Calculated properties

Mo2PN4 [R-3m] by r2SCAN+rVV10 → theoretical E_gap 0.00 eV
Bi2Ge3Te6 [R3m, rhombohedral] by HSE06 → theoretical E_gap 0.00 eV [experimental value: Bi2Ge3Te6 (R-3m): band gap = 0.24 eV (0 K)]
CuPd2F6 [P2_1/c, monoclinic] by HSE06 → theoretical E_gap 3.23 eV
In4GeSb2Te [I-42m, tetragonal] by r2SCAN+rVV10 (remark: without spin-orbit coupling) → theoretical E_gap 0.13 eV
(BF3)(PF3) [Pna2_1, orthorhombic] by r2SCAN+rVV10 → theoretical E_gap 6.33 eV
YAl2O3N [Cmcm, orthorhombic] by HSE06 → theoretical E_gap 3.76 eV
Ca3PtAs2 [Pnma, orthorhombic] by G0W0 with spin-orbit coupling → theoretical E_gap 0.48 eV
Sr2MgMn2P2O2 [P-3m1] by r2SCAN → theoretical E_gap 1.49 eV
LaBiHfO5 [P-4, tetragonal], no spin by r2SCAN+rVV10 → theoretical E_gap 1.55 eV
C5H4 [Pm, monoclinic] by r2SCAN+rVV10 → theoretical E_gap 4.26 eV
CuCoCr2Te6 [P-4m2, tetragonal] by r2SCAN+rVV10 → theoretical E_gap 0.00 eV
Sc3Rh3P2S [P-62m, hexagonal] by r2SCAN → theoretical E_gap 0.00 eV
LiLa3HfTiO9 [P-1, triclinic] by HSE06 → theoretical E_gap 5.24 eV
Cs2TaNBr4 [P4mm] by HSEsol → theoretical E_gap 2.39 eV
Sc2Ga3N5 [Cmc21] by r2SCAN → theoretical E_gap 3.36 eV
K2ThSb2 [Ibam, orthorhombic], no spin by r2SCAN+rVV10 → theoretical E_gap 1.06 eV
Bi2MnFeO6 [P1, triclinic] by HSE06 → theoretical E_gap 2.08 eV
Na15Sn4IO18F2 [P2] by HSE06 → theoretical E_gap 1.95 eV
bismuth oxide [P6_3mc, hexagonal] by DD-r2SCANH with spin-orbit coupling → theoretical E_gap 2.60 eV [experimental value: Bi2O3 (δ): band gap = 2.75 eV (indirect)]
PbGe2O6 [Pbcn, orthorhombic] by HSE06 → theoretical E_gap 2.19 eV
Na4Sr4Ti3GeRu4O24 [P-43m, cubic] by r2SCAN → theoretical E_gap 0.00 eV
Hf3O5 [P2_1, monoclinic] by r2SCAN → theoretical E_gap 0.00 eV
Pd4Hg5Te [P-4m2, tetragonal] by HSE06 → theoretical E_gap 0.00 eV
Ca2ZrO3 [P1, triclinic] by r2SCAN → theoretical E_gap 0.00 eV
La2TiAu4O2 [Pnma] by r2SCAN → theoretical E_gap 0.00 eV
SnNbO3F [Pna2_1, orthorhombic] by HSE06 → theoretical E_gap 3.40 eV
copper chromium disulfide [P6_3mc, hexagonal] by HSE06 → theoretical E_gap 1.77 eV [experimental value: CuCrS2 (R3m): band gap = 0.83 eV (nanostructure, UV-vis-NIR absorption)]
LiNbO3-type FeInO3 [R3c, rhombohedral] by r2SCAN+U → theoretical E_gap 2.67 eV
rock-salt cobalt(II) oxide by r2SCAN+U → theoretical E_gap 2.67 eV
CrS [P21/c] by HSE06 → theoretical E_gap 2.03 eV
Lu2MoO5 [P4_2/m, tetragonal] by r2SCAN → theoretical E_gap 0.54 eV
Rb4LiInSn3 [Cc, monoclinic] by r2SCAN → theoretical E_gap 0.89 eV